PET-MAD-S 1.6 (machine-learned potential) gives Cd3Zn3S4Se2 [P3m1] (under biaxial strain of -3% in the (0001) plane, other dimensions fixed) an elastic strain energy of 18.89 meV/atom and an average in-plane stress (tensile positive) of -4.556 GPa.
GFN1-xTB (tight binding) gives NbSi3C4 [P3m1] a frequency of the lowest Γ-point optical mode (negative values denote imaginary frequencies) of 86.39 cm-1.
GGA-PBE predicts that ordered PbHf0.5Ti0.5S3 [Pmm2] (at p = 2 GPa) has an atomic volume of 23.9 Å3/atom.
GGA-PBEsol predicts that ordered In0.5Al0.5Sb [Pmc21] has a computed smallest direct gap of 0.505 eV.
rev-vdW-DF2 predicts that manganese thiophosphate [C2/m] (-1.5% uniaxial deformation along [010]) has a maximum local spin moment of 4.146 μB, an elastic strain energy of 1.338 meV/atom and a uniaxial stress (+ tensile, − compressive) of -1.379 GPa. Experimentally, unstrained MnPS3 (monoclinic layered, antiferromagnetic, C2/m) has an ordered moment of 4.43 μB (for Mn, neutron powder diffraction).
GGA-PBE predicts that C11b Cr2Al [I4/mmm] (+2% uniaxial strain along [110], other dimensions held) has a DOS near EF (about ±0.2 eV) of 0.886 states/eV per atom, a Fermi-surface average of vF of 2.608 10⁵ m/s, an elastic strain energy of 5.116 meV/atom and a uniaxial stress (+ tensile, − compressive) of 6.684 GPa.
rev-vdW-DF2 predicts that FeNi3Si8 (iron nickel silicide) [Cmmm] (remark: doubtful: it includes the strain energy of another functional's geometry) has a ΔHf of -0.38 eV/atom.
GGA-PBEsol gives In2NAs [P3m1] ((0001)-plane biaxial strain: -1%) an atomic volume of 21.0 Å3/atom.
r²SCAN gives thorium(IV) oxide [Fm-3m] ((001)-plane biaxial strain: -1%) (remark: without LO-TO splitting) a maximum zone-center phonon frequency (no LO-TO splitting) of 467 cm-1. In the lab, ThO2 (Fm-3m) shows a highest zone-centre phonon of 466 cm⁻¹ (by Raman spectroscopy, on a single crystal).
WC gives a sheet of SnSe an ionisation energy of 4.31 eV.
GGA-PBE predicts that cubic perovskite barium zirconium oxide ((110)-plane biaxial strain: +2%) has a computed energy band gap of 3.00 eV. Measurements on unstrained BaZrO3 (cubic perovskite, Pm-3m) find a band gap of 5.3 eV.
HSE06@PBE predicts that ordered Ge1.5Si1.5N4 [Pm] ((010)-plane biaxial strain: +2%) has a computed smallest direct gap of 4.387 eV.
GGA-PBE gives a sheet of InGaS3 an avg. NN distance rNN of 2.381 Å, a thickness between the outermost atoms of 6.128 Å, a length of lattice vector a of 3.802 Å and an avg. 1NN shell distance (S site) of 2.433 Å.
GGA-PBE gives ordered Ba0.5Sr0.5RuO3 [Imm2] ((001)-plane biaxial strain: -2.4%) an atomic volume of 12.6 Å3/atom.
GGA-PBEsol predicts that 27R-carborundum (uniaxially strained by -2.4% along [1-100], zero transverse strain) has an avg. NN distance rNN of 1.860 Å, a min. Si–1NN distance of 1.859 Å and a longest Si bond length in the first coordination shell of 1.888 Å.
GGA-PBEsol gives a 2D sheet of ordered AsSbSe0.5Te2.5 a ΔHf of -0.04 eV/atom.